DFT results

wurtzite BeO in #186, under uniaxial strain of -1.2% in the [1-100] direction by Tersoff (force field) → volume 7.4 Å³ per atom [observed: unstrained BeO (P63mc): volume 6.90 Å³/atom (diffraction)]
rhombohedral graphite (C) in R-3m, -1.5% uniaxial strain along [11-20] by r2SCAN+rVV10 → volume 8.6 Å³ per atom [observed: unstrained C (R-3m): volume 8.74 Å³/atom (diffraction)]
tetragonal Sc5PSe4 in #87, at 8 GPa by r2SCAN → volume 18.7 Å³ per atom
Ga4AsBi3 in P-43m by SCAN → volume 29.4 Å³ per atom
rhombohedral Sr2LaTaO6 in #148 by r2SCAN → volume 15.3 Å³ per atom
cubic Ca2ScBiO6 in #225 by HSE06 → volume 13.5 Å³ per atom
monoclinic TaPtSe3Te in #8, +2% (100) biaxial strain by r2SCAN+D3(BJ) → volume 24.0 Å³ per atom
orthorhombic Sb4SeTe5 in #44, at 3 GPa by r2SCAN-L → volume 29.4 Å³ per atom